Calculated properties

DFT (r2SCAN) run on monoclinic rubidium metaphosphate (P21/c) finished: ΔHf = -2.45 eV/atom [observed: formation enthalpy = -1237 kJ/mol (298.15 K, National Bureau of Standards evaluation of decomposition pressures)]
hybrid DFT (HSE06) run on monoclinic ClO3SnTb (C2/m) (remark: 4f levels left out) finished: calculated electronic band gap = 4.92 eV
DFT (r2SCAN) run on tetragonal GeSi3 (P-4m2) finished: mean atomic volume = 20.7 Å³/atom
DFT (r2SCAN) run on SrMn4O8 (P21/c), (010) surface, on: cation finished: energy of adsorption of H2O at a metal or metalloid ion site = -1.04 eV, energy of adsorption of NH3 at a metal or metalloid ion site = -0.82 eV, E_ads(H2O) − E_ads(NH3) on a metal or metalloid ion = -0.22 eV
DFT (r2SCAN) run on monoclinic KMnO6WY (P21) finished: modulus of elasticity in shear = 53 GPa, Young modulus = 138 GPa
hybrid DFT (HSE06) run on rhombohedral La7O30Ta3W4 (R3) finished: calculated lowest direct bandgap = 4.85 eV, calculated electronic band gap Eg with SOC included = 4.71 eV
DFT (r2SCAN) run on orthorhombic Ag2Bi2Ca (Cmcm), (041) slab finished: specific surface energy = 0.49 J/m2
r²SCAN+rVV10 run on Ba3La3Cu6O14 (Fmm2) finished: theoretical density = 6.82 g/cm3, energy relative to competing phases = 4 meV per atom, atomisation energy per atom = 5.43 eV/atom, density of states at the Fermi energy = 0.06 per eV per atom
DFT (r2SCAN) run on monoclinic Cu2HgSeSiTe3 (Cm), (010) slab finished: specific surface energy = 0.44 J/m2
DFT (r2SCAN) run on tetragonal AsPd5Tl (P4/mmm), (113) slab finished: E_vac − EF = 4.60 eV
r²SCAN+rVV10 run on ε-titanium monoxide finished: theoretical density = 5.21 g/cm3, energy relative to competing phases = -81 meV per atom, atomisation energy per atom = 6.75 eV/atom, density of states at the Fermi energy = 0.09 per eV per atom [observed: TiO (phase not stated): density = 4.888 g/cm³ (298 K), cohesive energy = 1238.8 kJ/mol (standard enthalpy of atomisation at 298 K)]
DFT (r2SCAN) run on orthorhombic Fe2Ge7Sm3 (Cmmm) finished: theoretical density = 7.74 g/cm3, energy relative to competing phases = 51 meV per atom, density of states at the Fermi energy = 0.47 per eV per atom